Simulation summary

| formula | space group | system | method | V/N [A^3/atom] | experiment |
|---|---|---|---|---|---|
| wurtzite CdO | P63mc | - | DFT-PBE | 17.1 | CdO (Fm-3m): volume 12.94 Å³/atom (diffraction) |
| aluminium oxide | R-3 | +1% [0001] uniaxial strain | DFT-PBEsol | 9.1 | unstrained Al2O3 (R-3c): volume 8.49 Å³/atom (298 K, diffraction) |
| In2AlSb2As | Imm2 | - | PET-MAD-S 1.6 (machine-learned potential) | 30.6 | - |
| YP2 | P6/mmm | - | DFT (LDA) | 17.7 | - |